Simulation summary

NaLaSn2O6 (space group Fm-3m) | SevenNet-l3i5 (machine-learned potential) | volume per atom: 13.5 A^3/atom
Hg3SSeTe (space group Imm2) | PBE | volume per atom: 31.4 A^3/atom
ordered HgSe0.25Te0.75 (space group I-42m) | PET-MAD-S 1.6 (machine-learned potential) | volume per atom: 34.1 A^3/atom
ZrO2 (space group P4_2/nmc), uniaxial [110] strain of +2% | rigid-ion Morse (force field) (remark: doubtful) | volume per atom: 11.2 A^3/atom [experiment: unstrained ZrO2 (P42/nmc): volume = 11.16 Å³/atom (diffraction)]
Ti2AgN2 (space group P4mm), external pressure of 10 GPa | MACE-MPA-0 (machine-learned potential) (remark: doubtful: it relaxed to a cell whose proportions differ from the given one's by over 8%) | volume per atom: 13.8 A^3/atom
SnGe2Se2Te (space group P3m1) | CHGNet 0.3.0 (machine-learned potential) | volume per atom: 26.4 A^3/atom
Nb2C (space group P-3m1), +2.4% biaxial strain in the (0001) plane | PBEsol | volume per atom: 14.3 A^3/atom
ordered Ge0.2Si0.8C (space group I-4m2), (001) plane strained biaxially by +1.6% | GFN1-xTB (tight binding) | volume per atom: 11.7 A^3/atom
TlInN2 (space group Cm) | PBEsol | volume per atom: 16.3 A^3/atom
wurtzite CdSe | PBE | volume per atom: 29.9 A^3/atom [experiment: volume = 28.05 Å³/atom (diffraction)]
NaSH (space group Pbcm) | RPBE | volume per atom: 18.8 A^3/atom
SiGe11 (space group P3m1) | Tersoff (force field) | volume per atom: 22.4 A^3/atom